CoAg3 (space group P-6m2) by LDA -> DOS near EF (about ±0.2 eV) 0.893 states/eV per atom, ⟨vF⟩ 3.788 10⁵ m/s, spin polarization around the Fermi energy -65.42 %, maximum local spin moment 1.759 μB
tetragonal NbAs (niobium arsenide) (space group I41md) by PET-OMAD-S (machine-learned potential) -> bulk modulus B 155 GPa [experimental value: bulk modulus = 179.6 GPa (tetragonal, powder, 300 K, high-pressure XRD)]
cubic Sr2AgO6I (space group Fm-3m) by PBEsol -> cell volume per atom 14.1 A^3/atom
LaSi2TaO8 (space group I-4m2) by SevenNet-0+D3(BJ) (machine-learned potential) -> modulus of rigidity (Hill average) 64.09 GPa, isotropic Young's modulus in the Voigt–Reuss–Hill (VRH) scheme 173.0 GPa, second-order elastic constant C11 349.5 GPa, second-order elastic constant C12 67.51 GPa, second-order elastic constant C13 128.2 GPa, second-order elastic constant C33 389.9 GPa
AgTe (space group Pnma) by PBE -> cell volume per atom 27.3 A^3/atom [experimental value: volume = 25.74 Å³/atom (diffraction)]
Na2H2OTe (space group Pm), -1% uniaxial strain along [010] by HSE06@PBE -> theoretical bandgap energy 2.29 eV
V2AsPO8 (space group I-4) by PBEsol -> ΔEf -1.80 eV per atom
orthorhombic Sc3GaAl2N6 (scandium gallium aluminum nitride) (space group Amm2), +2.4% isotropic strain within the (100) plane by PBEsol -> electron effective mass 0.33 m0
cubic PbGe (lead germanide) (space group F-43m), +2.25% isotropic strain within the (110) plane by revPBE -> theoretical bandgap energy 0.00 eV
rhombohedral Nb5C2N3 (space group R-3m), -1% isotropic strain within the (10-10) plane by PET-MAD-S 1.6 (machine-learned potential) -> energy difference ΔE with respect to the unstrained lattice 2.074 meV/atom, ⟨σ∥⟩ (tension positive) -3.125 GPa
hexagonal ordered W0.6Mo0.4N (space group P-6m2) by PBEsol -> lattice parameter a 2.844 Å, c-axis lattice parameter 14.33 Å, mass density 13.46 g cm⁻³, mean nearest-neighbour distance 2.165 Å, shortest center-to-vertex distance in the N coordination polyhedron 2.149 Å, maximum first-shell bond length around nitrogen 2.211 Å
tetragonal Ni-Co-Pd compound Ni2CoPd (space group P4/mmm) by LDA -> DOS near EF (about ±0.2 eV) 1.253 states/eV per atom, ⟨vF⟩ 2.758 10⁵ m/s, spin polarization around the Fermi energy -65.94 %, maximum local spin moment 1.748 μB
monoclinic ordered AlTa0.5Nb0.5O4 (space group Cm), -2.4% isotropic strain within the (010) plane by HSE06@PBE -> theoretical bandgap energy 5.65 eV
CuCo2BiO4 (space group C2/m), at 5 GPa by PBEsol -> cell volume per atom 10.9 A^3/atom
orthorhombic BaCl2 (barium chloride) (space group Pnma) by PBEsol -> low-frequency dielectric constant 10.4 [experimental value: static permittivity = 11.4 (293 K, anhydrous)]
Cr2HfCN2 (space group I4/mmm) by SevenNet-l3i5 (machine-learned potential) (remark: not the ground state) -> cell volume per atom 10.3 A^3/atom
hexagonal Au2Si (gold silicide) (space group P63/mmc) by LDA (remark: doubtful: it includes the strain energy of another functional's geometry) -> ΔEf 0.16 eV per atom
Cd4SnSeTe4 (space group R3m) by PBEsol -> mass density 7.164 g cm⁻³, mean nearest-neighbour distance 2.964 Å, lattice parameter a 4.242 Å, c-axis lattice parameter 51.67 Å, mean bond length between the Cd site and its 6 nearest neighbours 2.987 Å
monoclinic Ni-Cu compound NiCu4 (space group C2/m), +1.5% isotropic strain within the (001) plane by PBE -> maximum first-shell bond length around nickel 2.603 Å, perpendicular strain ε⊥ along the (001) normal -1.799 %
HfSn3S4Se4, sheet by revPBE (remark: doubtful) -> electron affinity (EA) 5.61 eV
orthorhombic TiSi (titanium silicide) (space group Cmmm), uniaxial ε_[001] = +1.5%, ε⊥ = 0 by LDA -> DOS near EF (about ±0.2 eV) 0.555 states/eV per atom, energy difference ΔE with respect to the unstrained lattice 2.008 meV/atom, uniaxial normal stress (compression negative) 4.015 GPa
rhombohedral CsGeI3, +0.5% isotropic strain within the (11-20) plane by optB86b-vdW -> hole effective mass mh* harmonically averaged over directions 0.157 m0
ordered ReS1.5Se0.5, free-standing 2D crystal by r2SCAN (remark: doubtful) -> E_vac − EF 4.75 eV
orthorhombic Ru2NiSi6 (ruthenium nickel silicide) (space group Immm) by PBEsol -> cell volume per atom 14.0 A^3/atom